DFT results

## YIr<sub>4</sub>In in F-43m
PBEsol results
average volume per atom: 17.1 Å^3/atom

## ZrMo<sub>2</sub>O<sub>8</sub> in C2/c, uniaxial strain ε = -2% along [100]
r2SCAN results
average volume per atom: 13.1 Å^3/atom
experimental value: unstrained ZrMo2O8 (C2/c): volume = 13.00 Å³/atom (diffraction)

## MnWO4 in P-1, on the lattice of CuWO4
HSE06 results
magnetic moment: 0.83 μB/atom

## Ba<sub>2</sub>Lu<sub>2</sub>O<sub>5</sub> in P4/mmm, (001)-plane biaxial strain: +3%
HSE06 results
theoretical energy gap: 3.43 eV

## InVO4 in I41/a
CAM-B3LYP results
theoretical energy gap: 6.27 eV

## MgCN<sub>2</sub> in R-3m, uniaxial strain ε = +2% along [0001]
r2SCAN results
frequency of the lowest Γ-point optical mode (negative values denote imaginary frequencies): 254.3 1/cm
κ<sub>ph</sub>(300 K) perpendicular to the c axis: 24.23 W/m-K

## Mg<sub>3</sub>Zn<sub>4</sub>Se<sub>7</sub> in R3
PBEsol results
C<sub>13</sub>: 36.86 GPa
C<sub>33</sub>: 96.92 GPa
C<sub>44</sub>: 18.43 GPa
Poisson's ratio (Hill): 0.334
longitudinal acoustic velocity (polycrystalline average): 4.394 km s⁻¹
v<sub>t</sub> (polycrystal): 2.195 km s⁻¹

## Lu2InSe in R-3m
r2SCAN+SOC results
average volume per atom: 24.5 Å^3/atom